{"compound": "zinc-blende InP", "space_group": "F-43m", "experimental value": "band gap = 1.35 eV (cubic (-43m))", "method": "PBE", "calculated band gap [eV]": 0.7}
{"compound": "ZrSSe", "space_group": "P3m1, No. 156", "experimental value": "ZrSSe (P-3m1): band gap = 1.46 eV (single crystal, n-type, approximate)", "method": "HSE06", "calculated band gap [eV]": 1.1}
{"compound": "SiGe", "space_group": "Pmma", "system": "+3.6% uniaxial strain along [001], other dimensions held", "experimental value": "Si0.5Ge0.5 (alloy, amorphous): optical gap = 1.43 eV (film, hydrogenated a-Si,Ge:H, about 50 at.% Ge, magnetron sputtered, Tauc plot)", "method": "PBE", "calculated band gap [eV]": 0.0}
{"compound": "Zr2PbSrO6", "space_group": "I-42m, No. 121", "method": "WC", "calculated band gap [eV]": 3.3}
{"compound": "SnO2", "space_group": "P4_2/mnm, No. 136", "system": "constrained to the TiO2 lattice", "experimental value": "unstrained SnO2 (P42/mnm): band gap = 3.6 eV (300 K, optical)", "method": "GW (G0W0@PBE)", "calculated band gap [eV]": 5.0}
{"compound": "Pt4LuP2", "space_group": "P4_2/mnm, No. 136", "method": "PBEsol", "calculated band gap [eV]": 0.0}
{"compound": "Sr2NaSiI", "space_group": "P4mm, No. 99", "method": "r2SCAN", "remark": "doubtful: the gap is so narrow that the bands may be crossed or inverted", "calculated band gap [eV]": 0.1}
{"compound": "RhRu5", "space_group": "Pmm2, No. 25", "method": "PBE", "calculated band gap [eV]": 0.0}
{"compound": "Al3RuTi2", "space_group": "I-4m2, No. 119", "method": "PBE", "calculated band gap [eV]": 0.0}
{"compound": "W3MoO12", "space_group": "Pmm2", "system": "+2.4% uniaxial strain along [010], other dimensions held", "method": "PBE0@PBE", "calculated band gap [eV]": 2.6}
{"compound": "HfAl2PbO6", "space_group": "I-42m, No. 121", "system": "P = 20 GPa", "method": "HSE06@PBE", "calculated band gap [eV]": 3.2}
{"compound": "TiSiC2", "space_group": "P3m1, No. 156", "system": "+2.4% (0001) biaxial strain", "method": "HSE06", "calculated band gap [eV]": 1.8}
{"compound": "GeSSe", "system": "isolated sheet", "method": "HSE06", "remark": "doubtful: the step to a band edge, which was taken from another method's bands, may not hold here", "calculated band gap [eV]": 0.7}
{"compound": "TaO2F", "space_group": "P42/mmc", "experimental value": "TaO2F (Pm-3m): optical gap = 4.1 eV (powder, diffuse reflectance)", "method": "WC", "calculated band gap [eV]": 2.0}
{"compound": "MoSSe", "space_group": "P-6m2, No. 187", "system": "-2.25% (0001) biaxial strain", "experimental value": "MoSSe (P3m1): optical gap = 1.68 eV (film, 1 layer, photoluminescence)", "method": "GFN1-xTB (tight binding)", "remark": "doubtful: it relaxed to a cell whose proportions differ from the given one's by over 8%", "calculated band gap [eV]": 0.8}
{"compound": "Ga3ScO6", "space_group": "R3", "system": "on the lattice of Ga3AlO6", "method": "SCAN", "calculated band gap [eV]": 4.4}
{"compound": "CuPt-ordered GaP0.5As0.5", "space_group": "R3m, No. 160", "system": "+1.5% (11-20) biaxial strain", "experimental value": "unstrained GaP0.5As0.5 (alloy, F-43m): band gap = 2.0 eV (300 K)", "method": "vdW-DF2", "calculated band gap [eV]": 0.0}
{"compound": "GaInPAs", "space_group": "P3m1, No. 156", "system": "+2.4% (0001) biaxial strain", "method": "HSE06", "calculated band gap [eV]": 0.5}
{"compound": "Sn3S5Se", "space_group": "P3m1, No. 156", "method": "HSE06", "calculated band gap [eV]": 1.5}
{"compound": "In4Cu3Co", "space_group": "P3m1, No. 156", "method": "PBE", "calculated band gap [eV]": 0.0}
{"compound": "NaOH", "space_group": "P4/nmm, No. 129", "method": "PBE+D3(BJ)", "calculated band gap [eV]": 3.5}
{"compound": "SnSb2Te4", "system": "isolated sheet", "method": "r2SCAN", "calculated band gap [eV]": 0.8}
{"compound": "ordered PbS0.8Se0.2", "space_group": "Immm, No. 71", "method": "PBE", "calculated band gap [eV]": 0.5}
{"compound": "Sn3BaO4", "space_group": "Cm, No. 8", "system": "P = 2 GPa", "method": "PBEsol", "calculated band gap [eV]": 0.7}